Calculated properties

Al8Se5S3 [Pm], +1.6% biaxial strain in the (001) plane by PBE+D3(BJ) -> length of lattice vector a 6.436 Å, lattice constant b 3.719 Å, unit cell dimension c 16.06 Å, ρ 3.054 g/cm³, average nearest-neighbor distance ⟨dNN⟩ 2.391 Å, distance from aluminum to the closest atom in its first coordination shell 2.339 Å
tetragonal MgGeSi2N4 [I-4], at 8 GPa by r2SCAN meta-GGA -> length of lattice vector a 4.791 Å, unit cell dimension c 7.575 Å, ρ 3.994 g/cm³, average nearest-neighbor distance ⟨dNN⟩ 1.845 Å
delta-MoN [P63mc] by DFT-LDA -> length of lattice vector a 5.652 Å, unit cell dimension c 5.589 Å, ρ 9.447 g/cm³, average nearest-neighbor distance ⟨dNN⟩ 2.121 Å, distance from nitrogen to the closest atom in its first coordination shell 2.107 Å, longest N bond length in the first coordination shell 2.189 Å [observed: a = 5.725, c = 5.608 Å (hexagonal, superstructure cell with doubled axes); MoN (phase not stated): density 9180 kg/m³]
tetragonal Tm-Fe-Al compound TmFe4Al8 [I4/mmm] by DFT (PBE) -> length of lattice vector a 8.669 Å, unit cell dimension c 5.014 Å [observed: a = 8.695, c = 5.015 Å (CeMn4Al8 type)]
rhombohedral Al-Cu compound AlCu [R-3m] by DFT (PBE) -> length of lattice vector a 2.789 Å, unit cell dimension c 24.97 Å, ρ 5.361 g/cm³, average nearest-neighbor distance ⟨dNN⟩ 2.566 Å, distance from aluminum to the closest atom in its first coordination shell 2.566 Å, longest Al bond length in the first coordination shell 2.829 Å [observed: AlCu (body-centered orthorhombic): density 5.13 g/cm³]
rhombohedral In4PAsSb2 [R3m] by DFT (PBEsol) -> length of lattice vector a 4.420 Å, unit cell dimension c 43.46 Å, ρ 5.479 g/cm³, average nearest-neighbor distance ⟨dNN⟩ 2.653 Å, distance from indium to the closest atom in its first coordination shell 2.548 Å, longest In bond length in the first coordination shell 2.824 Å
orthorhombic Al3Ga3N4As2 [Amm2] by DFT (PBEsol) -> length of lattice vector a 4.025 Å, lattice constant b 3.203 Å, unit cell dimension c 27.48 Å, ρ 4.649 g/cm³, average nearest-neighbor distance ⟨dNN⟩ 2.018 Å, distance from arsenic to the closest atom in its first coordination shell 2.432 Å
orthorhombic cobalt boride (CoB) [Pnma], ε_[100] = -3.6%, uniaxial by DFT (PBEsol) -> length of lattice vector a 4.912 Å, lattice constant b 3.094 Å, unit cell dimension c 3.930 Å, ρ 7.758 g/cm³, average nearest-neighbor distance ⟨dNN⟩ 1.953 Å, distance from boron to the closest atom in its first coordination shell 1.871 Å [observed: CoB (Pnma): a = 5.247, b = 3.045, c = 3.954 Å (Guinier powder XRD, on the paper's own axes); unstrained CoB (Pnma): density 7.25 g/cm³ (291 K)]
orthorhombic Hf2CSi [Pmmn], at 6 GPa by r2SCAN meta-GGA -> length of lattice vector a 3.231 Å, lattice constant b 5.039 Å, unit cell dimension c 7.427 Å, ρ 10.91 g/cm³, average nearest-neighbor distance ⟨dNN⟩ 2.324 Å, distance from hafnium to the closest atom in its first coordination shell 2.244 Å
orthorhombic ZnCdSeTe [Pmm2], ε_[010] = -2%, uniaxial by DFT (PBEsol) -> length of lattice vector a 4.269 Å, lattice constant b 4.199 Å, unit cell dimension c 18.48 Å, ρ 5.778 g/cm³, average nearest-neighbor distance ⟨dNN⟩ 2.577 Å, distance from selenium to the closest atom in its first coordination shell 2.487 Å
cubic magnesium manganese boride (Mg3Mn20B6) [Fm-3m] by DFT (PBE) -> length of lattice vector a 10.70 Å
Ta2Pt2SSe7 [Pm], +0.75% biaxial strain in the (001) plane by PBE+D3(BJ) -> length of lattice vector a 6.084 Å, lattice constant b 3.576 Å, unit cell dimension c 11.45 Å, ρ 8.913 g/cm³, average nearest-neighbor distance ⟨dNN⟩ 2.504 Å, distance from platinum to the closest atom in its first coordination shell 2.397 Å
monoclinic ordered Ta0.2Nb0.8C [C2/m] by DFT (PBEsol) -> length of lattice vector a 10.43 Å, lattice constant b 3.143 Å, unit cell dimension c 7.706 Å, ρ 9.251 g/cm³, average nearest-neighbor distance ⟨dNN⟩ 2.212 Å, angle β between the conventional lattice vectors a and c 119.5 deg
tetragonal PbHfO2S [P4/mmm], at 10 GPa by DFT (PBEsol) -> length of lattice vector a 4.026 Å, unit cell dimension c 4.940 Å, ρ 9.329 g/cm³, average nearest-neighbor distance ⟨dNN⟩ 2.271 Å, distance from oxygen to the closest atom in its first coordination shell 2.013 Å, longest O bond length in the first coordination shell 2.013 Å
tetragonal lanthanum yttrium aluminum oxide (LaYAl2O6) [I-42m], at 4.5 GPa by DFT (PBEsol) -> length of lattice vector a 5.217 Å, unit cell dimension c 7.496 Å, ρ 6.149 g/cm³, average nearest-neighbor distance ⟨dNN⟩ 1.980 Å, distance from aluminum to the closest atom in its first coordination shell 1.874 Å, longest Al bond length in the first coordination shell 1.883 Å
rhombohedral gold indium tin antimonide (AuIn2Sn2Sb) [R3m], +1.2% equibiaxial strain in (0001) by r2SCAN meta-GGA -> length of lattice vector a 4.576 Å, unit cell dimension c 27.91 Å, ρ 7.736 g/cm³, average nearest-neighbor distance ⟨dNN⟩ 2.895 Å, distance from tin to the closest atom in its first coordination shell 2.804 Å, longest Sn bond length in the first coordination shell 3.378 Å